DFT results

| compound | symmetry | case | theory | result | experimental value |
|---|---|---|---|---|---|
| sillimanite (Al2SiO5) | - | -3% biaxial strain in the (100) plane | PBEsol | volume 10 Å³/atom | unstrained Al2SiO5 (Pnma): volume = 10.37 Å³/atom (diffraction) |
| WAg | Pmma, #51 | - | r2SCAN | formation energy 0.7 eV/atom | - |
| Ni2CuAl3 | P4mm, #99 | +0.8% uniaxial strain along [001] | MACE-MPA-0 (machine-learned potential) | volume 13 Å³/atom | - |
| BeCd4Se2Te3 | Cm, #8 | - | revTPSS | calculated smallest direct gap 0.826 eV | - |